Formula & Space group & Case & lab value & Functional & Result \\
\hline
alpha-PbO2-type GeO$_{2}$ & Pbcn, no. 60 & - & GeO2 (P3121): formation enthalpy -550 kJ/mol (298 K, thermochemical tables) & r²SCAN & heat of formation -1.8 eV/atom \\
SrY$_{5}$P$_{2}$S$_{4}$ & P$\bar{3}$m1, no. 164 & wavelength: 633, thickness: 10 & - & PBEsol, for the best-conducting or the mean polarisation & lowest plasmon excitation energy (polarization-averaged or polarized along the best-conducting direction) 1.75 eV \\